Calculated properties

formula	symmetry	case	experiment	functional	remark	result
Cu3NbTe4	I-42m	-	-	DFT-PBEsol	-	lowest zone-centre optic mode frequency (negative when imaginary) 40.71 1/cm
high-pressure clinoenstatite (magnesium metasilicate)	-	-1% equibiaxial strain in (100)	unstrained MgSiO3 (Pbca): volume = 10.39 Å³/atom (diffraction)	PET-MAD-S 1.6 (machine-learned potential)	-	V/N 9.9 Å^3/atom
Y3SiN	Pm-3m	-	-	DFT-r2SCAN	doubtful: two programs disagree under PBEsol	electronic density of states near the Fermi level (within about 0.2 eV) 0.531 states/eV per atom
Y3GaO6	Cmc21	+2.4% [100] uniaxial strain, lateral dimensions fixed	unstrained Y3GaO6 (Cmc21): band gap = 5.49 eV (powder, UV-visible absorption)	DFT-HSE06	-	theoretical band gap 5.29 eV
Hg3PbS2Se2	Cmm2	-	-	DFT-PBEsol	-	lowest photon energy hν with α ≥ 10 μm⁻¹ 1.475 eV; reflectance R at λ = 589 nm 34.82 %; n at 589 nm 3.345; n at 193 nm 1.801; Im(ñ) at 193 nm 1.634
C2H8Cl2N4Se2Zn	P-1	-	-	MACE-MPA-0+D3(BJ) (machine-learned potential)	-	V/N 14.5 Å^3/atom
Cs2Te3	Cmc21	+2% strain applied along the [100] axis	-	DFT-r2SCAN	-	V/N 47.5 Å^3/atom
Ti5W2	I4/mmm	-	-	DFT-PBEsol	-	V/N 16.3 Å^3/atom
Sc4ZrNi5	P4/mmm	-	-	DFT-r2SCAN	-	V/N 15.8 Å^3/atom
ordered Zr0.5Ti0.5Se1.5Te0.5	Cm	-2% equibiaxial strain in (100)	-	DFT (LDA)	-	electronic density of states near the Fermi level (within about 0.2 eV) 0.261 states/eV per atom
RePt2SSe5	P3m1	-	-	MACE-MPA-0 (machine-learned potential)	doubtful: it includes the strain energy of another functional's geometry	formation energy per atom -0.21 eV atom⁻¹
C10H10Br2N2Pd	C2/m	-	-	rVV10	doubtful	harmonic average of the effective mass of holes over crystal directions 4.299 m_0
rhombohedral LaGaO3	R-3c	-	LaGaO3 (orthorhombic perovskite, Pnma): band gap = 4.4 eV	DFT-PBEsol	-	theoretical minimum direct energy gap 3.878 eV
ZnAl2S2TeSe	P1	-	-	HSE06+BSE	-	reflectance R at λ = 589 nm 21.21 %; n at 589 nm 2.708
Na2MnTeO6	R3	alternating spin-up and spin-down (10-11) planes	-	DFT-PBEsol	-	theoretical band gap 1.61 eV
CaZn2Ga	R-3m	-	-	PET-OMAD-S (machine-learned potential)	-	elastic modulus C44 26.04 GPa; Poisson's ratio (Voigt–Reuss–Hill average) 0.242; polycrystalline longitudinal sound velocity 4.249 km s⁻¹; polycrystalline shear wave velocity 2.480 km s⁻¹; Debye temperature ΘD from the average sound velocity 301.9 K